Calculations on triclinic C20H16Br2 [No. 2] ((001) plane strained biaxially by +1.5%) with r2SCAN+rVV10 (remark: doubtful) yield a hole eff. mass (directional harmonic avg.) of 5.045 m₀. With r2SCAN, we obtain for orthorhombic LaMnO3 [No. 74] a calculated band-gap energy of 0.0 eV. Experimentally, LaMnO3 (perovskite, Pnma) has a band gap of 1.1 eV (optical measurements). With r2SCAN, we obtain for rhombohedral ordered AlP0.2Sb0.8 [No. 160] ((0001) plane strained biaxially by +0.5%) an electron band mass of 0.18 m₀. Calculations on monoclinic AsSb [No. 11] with r2SCAN+D3(BJ) yield a formation enthalpy of 0.1 eV per atom. Calculations on NaLi2CrF6 [R-3] with WC yield a largest atomic spin magnetic moment of 2.750 μ_B. Calculations on tetragonal MgAu2SnSe4 [No. 82] with HSE06 yield a calculated minimum direct band gap of 0.339 eV and a hole eff. mass (directional harmonic avg.) of 0.135 m₀. Calculations on PbHg2ZnTe4 [R3m] with HSE06 yield a calculated minimum direct band gap of 0.841 eV. Calculations on tetragonal Mo2N (+2.4% [110]/[001] shear strain) with SCAN yield a DOS within ~0.2 eV of E_F of 0.654 states/eV per atom. With PBEsol+SOC, we obtain for monoclinic FeIr4 [No. 12] ((001) plane strained biaxially by -1%) a magnetic moment of 0.0 μB per atom. With r2SCAN, we obtain for InPb2 [I4/mmm] a bulk modulus K of 42 GPa. Calculations on trigonal AgCu2LaBi2 [No. 164] with HSE06 (remark: doubtful: it includes the strain energy of another functional's geometry) yield a formation enthalpy of -0.4 eV per atom. With PBEsol, we obtain for tetragonal HgCd6Te7 [No. 119] a formation enthalpy of -0.3 eV per atom. With r2SCAN, we obtain for SrWF6 [Fm-3m] (started as I4/m) (remark: doubtful: the average over energy may be far from the value at the Fermi level itself, and can even change the other way) a DOS within ~0.2 eV of E_F of 1.951 states/eV per atom. With GLLB-SC, we obtain for rhombohedral CdGeCl6 [No. 148] (remark: doubtful) a hole eff. mass (directional harmonic avg.) of 1.918 m₀. With evGW0@PBEsol, we obtain for orthorhombic ordered Sn0.5Ge0.5O2 [No. 65] (+2.4% biaxial strain in (100), no Poisson relaxation) a calculated band-gap energy of 2.4 eV. With PBEsol, we obtain for orthorhombic ordered Cu2GeSe1.5S1.5 [No. 25] (Pmm2 configuration, 56% heteroatomic pairs) a mean atomic volume of 20 Å³/atom. Calculations on tetragonal Cu2YMnSe4 [No. 121] with AM05 yield a magnetic moment of 0.5 μB per atom. With LDA, we obtain for cubic PuZn2 [No. 227] a formation enthalpy of -0.2 eV per atom. With r2SCAN, we obtain for trigonal SrTlO6I [No. 149] (-3% strain along [1-100], no Poisson relaxation) a strain-induced change in total energy of 8.486 meV atom⁻¹ and a uniaxial stress (tension positive) of -5.596 GPa. Calculations on tetragonal Sc2PtGa [No. 123] with r2SCAN (remark: doubtful: differences from other cells or methods may come from unequal k-meshes, smearings or other settings) yield a c44 of 64.44 GPa. Calculations on tetragonal Os4FeGa5 [No. 123] ((110) plane strained biaxially by -1.6%) with PET-OMat-S (machine-learned potential) yield a strain-induced change in total energy of 8.025 meV atom⁻¹ and a mean in-plane stress σ_∥ (positive = tensile) of -6.057 GPa. With CAM-B3LYP, we obtain for monoclinic CsRb2I3Br6 [No. 12] a calculated minimum direct band gap of 5.855 eV. With r2SCAN, we obtain for tetragonal Mg2GeO4 [No. 122] a Voigt–Reuss–Hill shear modulus of 40.27 GPa, a Hill Young's modulus E_H of 106.8 GPa, a c11 of 124.5 GPa, a c12 of 91.78 GPa and a c13 of 84.20 GPa. Experiment gives Mg2GeO4 (spinel, Fd-3m) a shear modulus of 110 GPa (single crystal, 298 K). Calculations on orthorhombic NaTbO2 [No. 74] with r2SCAN yield a magnetic moment of 1.5 μB per atom. Calculations on monoclinic FeTi2Si2 [No. 12] with PET-OMat-S (machine-learned potential) yield a mean atomic volume of 14 Å³/atom. Calculations on orthorhombic Cd2MgSbBi [No. 36] with PBEsol yield a lowest optical-branch frequency at the BZ center (negative for an imaginary mode) of 19.20 cm⁻¹. With SevenNet-l3i5 (machine-learned potential), we obtain for tetragonal EuIr2Sb2 [No. 139] a bulk modulus K of 75 GPa. With r2SCAN, we obtain for FeNiF6 [R-3] (at 2 GPa) an a-axis lattice constant of 4.821 Å, a c lattice constant of 13.15 Å, a calculated density of 4.302 g/cc, a mean NN distance of 1.884 Å, a minimum first-shell distance around Ni of 1.893 Å and a first-shell Ni bond distance (max.) of 1.893 Å. Calculations on CoRu2Sb [Fm-3m] (+3% biaxial strain in the (111) plane, other dimensions held) with r2SCAN+rVV10 yield a mean in-plane stress σ_∥ (positive = tensile) of 13.63 GPa. Calculations on orthorhombic CaZnO2 [No. 59] (+2.4% biaxial strain in (001), no Poisson relaxation) with vdW-DF2 yield a calculated band-gap energy of 2.5 eV. Calculations on tetragonal Ti4FeAu3 [No. 123] with r2SCAN yield a calculated density of 11.03 g/cc, a mean NN distance of 2.738 Å, an a-axis lattice constant of 2.909 Å, a c lattice constant of 14.91 Å and an average Fe-site bond length (8 nearest neighbors) of 2.540 Å. Calculations on monoclinic ordered In0.125Al0.875As0.875P0.125 [No. 8] ((100) plane strained biaxially by +3%) with PBEsol (remark: doubtful) yield an electron band mass of 0.09 m₀.